DFT results

## hexagonal potassium lanthanum sulfide (P6$_{3}$/mmc, #194)
r²SCAN+rVV10 results
volume: 28.8 Å³/atom
experiment: KLaS2 (R-3m): volume = 28.79 Å³/atom (300 K, diffraction)

## orthorhombic bismuth vanadium tetraoxide (Pmn2$_{1}$, #31)
r²SCAN results
electronic permittivity by r2SCAN: 5.03

## cubic Au$_{3}$La$_{3}$Sb$_{4}$ (I$\bar{4}$3d, #220), element: Sb
a learned potential, harmonic, on a structure that the potential relaxed and DFT didn't results
lowest optical phonon at Γ (negative if imaginary) by a learned potential: 55 cm⁻¹
highest phonon at Γ without the LO shift by a learned potential: 161 cm⁻¹
lowest phonon among the waves that double the cell (negative if imaginary) by a learned potential: 43 cm⁻¹
most imaginary phonon (negative, or 0 if there is none) by a learned potential: 0 cm⁻¹
top of the phonon spectrum by a learned potential: 164 cm⁻¹
mean phonon frequency by a learned potential: 108 cm⁻¹

## monoclinic NbO$_{3}$CN (Cm, #8)
rev-vdW-DF2 results
density: 2.99 g/cm³
energy above competing phases: 208 meV/atom

## orthorhombic lead carbodiimide (Pnma, #62)
r²SCAN, of the electrons alone, at long wavelengths results
birefringence: 0.662
refractive index: 2.400

## OsGa2Ge (P42/mnm)
r²SCAN results
volume: 17.9 Å³/atom

## orthorhombic Tl$_{2}$IBr (Cmcm, #63)
r²SCAN+rVV10, averaged at 300 K results
mean hole mass: 0.47 mₑ

## Sr2PdPtP2 (Imm2)
r²SCAN results
net moment: 0.00 μB/atom